First-principles data

## orthorhombic magnesium lanthanum oxide (MgLa2O4) (space group Cmce, No. 64), (110)-oriented surface, t_film = 7.5 Å
LAK results
EA: 1.4 eV

## Lu2Zr2O7 (space group C2/m), (110) surface, 5.4 Å film
HISS results
EA: 2.6 eV

## barium gold phosphide (Ba2AuP), (110)-oriented film, thickness ≈ 8 Å, indices referred to the ordered cell
DFT-r2SCAN results
EA: 2.5 eV

## PdSnSe4 (space group C2/m), sheet, 2 layers
rVV10 results
EA: 5.2 eV

## tetragonal gadolinium vanadium oxide (GdVO4) (space group I4_1/amd, No. 141), (100)-oriented surface, t_film = 7.2 Å
HSE12s results
EA: 3.7 eV

## monoclinic rubidium silver telluride (RbAg3Te2) (space group C2/m, No. 12), (110)-oriented surface, t_film = 13.0 Å
DFT-r2SCAN results
EA: 3.0 eV

## monoclinic Bi2Si2O7 (space group C2/m, No. 12), (110)-oriented surface, t_film = 5.6 Å
DFT-PBEsol results
EA: 3.7 eV

## rhombohedral magnesium lead tin sulfide (MgPb2Sn2S5) (space group R3m, No. 160), (11-20)-oriented surface, t_film = 8.0 Å
DFT-r2SCAN results
EA: 3.0 eV

## Be2SnSiP4 (space group I-4), (100) surface, 5.2 Å film
DFT-PBEsol results
EA: 4.6 eV

## orthorhombic ordered WSe0.5Te1.5 (space group Pmc2_1, No. 26), nanosheet, 1L
DFT (LDA) results
remark: doubtful
EA: 3.6 eV

## tetragonal rubidium sodium nickel oxide (RbNa2NiO2) (space group I4/mmm, No. 139), (100)-oriented surface, t_film = 6.9 Å
DFT-r2SCAN results
EA: 1.7 eV

## monoclinic strontium calcium iodide (Sr2CaI6) (space group C2/m, No. 12), nanosheet, 1L
r2SCAN+D3(BJ) results
EA: 2.6 eV

## arsenopyrite-type FeAsTe, (010)-oriented surface, t_film = 9.1 Å
DFT-HSE06 results
EA: 4.8 eV

## monoclinic hafnium zirconium titanium selenide (Hf2ZrTiSe8) (space group P2, No. 3), nanosheet, 1L
rev-vdW-DF2 results
EA: 5.4 eV

## rhombohedral AsP (space group R-3m, No. 166), nanosheet, 2-layer slab
HSEsol results
remark: doubtful: this k-mesh is coarse for a metal
EA: 4.4 eV

## BeTlBr3 (space group C2/m), (001) surface, 5.4 Å film
HISS+SOC results
EA: 2.9 eV

## trigonal rubidium yttrium scandium sulfide (Rb2YScS4) (space group P-3m1, No. 164), (11-20)-oriented surface, t_film = 5.9 Å
r2SCAN+D3(BJ)-ATM results
EA: 2.4 eV

## monoclinic barium tin oxide (BaSn2O3) (space group C2/c, No. 15), (110)-oriented surface, t_film = 5.0 Å
DFT-r2SCAN results
EA: 2.7 eV

## ScTeI (space group P3m1), sheet, 1 layer
DFT (LDA) results
remark: doubtful
EA: 4.1 eV

## orthorhombic TlAg2AsS4 (space group I222, No. 23), (010)-oriented surface, t_film = 10.2 Å
DFT-PBEsol results
EA: 4.4 eV

## monoclinic ordered PtS1.5Se0.5 (space group P2/m, No. 10), nanosheet, 1L
rVV10 results
EA: 4.8 eV

## tetragonal scheelite VBiO4 (space group I4_1/a, No. 88), (101)-oriented surface, t_film = 14.0 Å
DFT-r2SCAN results
EA: 3.6 eV

## Al2Si2O7 (space group P21/c), (010) surface, 4.7 Å film
N12-SX results
EA: 2.5 eV

## rhombohedral zinc oxide (ZnO) (space group R3m, No. 160), (11-20)-oriented surface, t_film = 8.1 Å
r2SCAN+D3(BJ)-ATM results
EA: 4.4 eV
experiment: ZnO (P63mc): electron affinity = 4.38 eV ((11-20) face)

## orthorhombic scandium silver selenide (ScAgSe2) (space group P2_12_12_1, No. 19), (010)-oriented surface, t_film = 9.8 Å
DFT-PBEsol results
EA: 4.6 eV

## Hg3ZnTe4 (space group R3m), (11-20) surface, 9.1 Å film
HISS results
EA: 3.9 eV

## orthorhombic Hg3Cd2S3Se2 (space group Imm2, No. 44), (010)-oriented surface, t_film = 8.5 Å
SOGGA results
EA: 4.6 eV

## manganese tantalum fluoride (MnTa2F12), neutral missing F atom (site 6 of 6) in a sheet, supercell of 30 atoms
DFT-PBEsol results
EA: 4.3 eV

## BiInS3 (space group Pnma), (001) surface, 6.5 Å film
DFT-r2SCAN results
EA: 4.0 eV

## AlNaP2Se6, As-on-P substitution in a sheet, with 7.14% arsenic
HISS results
EA: 3.6 eV

## tetragonal ZnCd2SeTe2 (space group I-4m2, No. 119), (100)-oriented surface, t_film = 6.6 Å
rVV10 results
EA: 4.1 eV

## tin selenide (SnSe), Sb-on-Sn substitution in a sheet, substituted fraction x = 1/18
DFT-r2SCAN results
remark: doubtful: the cells may differ in a second way, such as a distortion that only some of them made, so their differences needn't come from the stated change
EA: 3.4 eV